First-principles data

crystal; space group; system; method; calculated band gap [eV]; experimental value
VSi2; -; (0001)-oriented film, about 8 Å thick, with Nb for the outermost V; GGA-PBEsol; 0.00; -
GaAlIn2S6; R3; -; PBE+D3; 0.75; -
TiTaSi2 (11-20) surface; R-3m; 7.1 Å film; GGA-PBE; 0.00; -
zinc-blende CuCl; F-43m; (110) surface, 7.5 Å film; HSE; 3.31; bulk CuCl (F-43m): band gap 3.31 eV
pyrite-type SnO2; -; -; GGA-PBEsol; 0.30; SnO2 (phase not stated): band gap 3.6 eV (bulk, approximate)
SnSi2Ge3; I-4m2; -; HSE06@PBE; 0.76; -
PbGeSi4; P3m1; (11-20) surface, 4.1 Å film; GGA-PBE; 0.00; -
Te; C2; -; HSE; 0.60; Te (P3121): band gap 0.33 eV (0 K)
Ga2TeSe; P63mc; nanosheet, 3 layers; r²SCAN+D3(BJ); 1.02; GaTe0.5Se0.5 (alloy, monoclinic, C2/m): band gap 1.8 eV (nanostructure, photoluminescence)
Y2BiNbO7; Imma; -; PW91; 2.05; -
Cs2FI; P4/mbm; -; HSE; 4.26; -
Sn4S3Se3Te2; Pm; -; r²SCAN; 0.00; -
BaPb; Cmcm; (010) surface, 19.4 Å film; GGA-PBE; 0.00; -
CsKNb2O6; P4/mmm; -; r²SCAN+rVV10; 1.79; -
CdI2-type RhTe2 (10-10) surface; -; 10.2 Å film; r²SCAN; 0.00; bulk RhTe2 (Pa-3): band gap 0 eV (a metal, no gap)
BiTaO2Se2; Pm; -; GGA-PBEsol; 1.02; -
ZnTe; -; -; GGA-PBEsol; 1.25; band gap 2.26 eV (298 K)
Ge2Ga2Te5; P-3m1; -; HSE; 0.00; -
Nb2Ta2TeSe7; -; nanosheet; HSE; 0.00; -
SnGaAl2Nb12; Fm-3; -; LAK; 0.00; -
MgPbO2; P4/nmm; -; HSE; 2.84; -
In2Sc3N5; C2/m; -; r²SCAN; 1.81; -
NbYO4; P2/c; -; HSE06@PBE; 5.39; NbYO4 (monoclinic fergusonite, C2/c): band gap 4.55 eV (powder, UV-vis diffuse reflectance)
ZnMgTeSe; R3m; -; HSE; 1.51; -
GeSi2; Imm2; -; GGA-PBE; 0.58; -
ZnMgTe2 (11-20) surface; R3m; 8.8 Å film; PBE0@PBE; 3.63; -
Ru2PSb (100) surface; Pmn21; 7.9 Å film; GGA-PBE; 0.00; -
AgAu; R-3m; -; vdW-DF; 0.00; -
ZnMgSSe (11-20) surface; P3m1; 10.1 Å film; HSE06@PBE; 3.40; -
rhombohedral AlBiO3; -; -; r²SCAN; 3.33; -
PdTa2S2Se4; C2/m; sheet, 2 layers; PBE+D3(BJ); 0.00; -
6H-ZnS (10-10) surface; -; 11.1 Å film; HSE06@PBE; 1.99; bulk ZnS (6H, P63mc): band gap 3.84 eV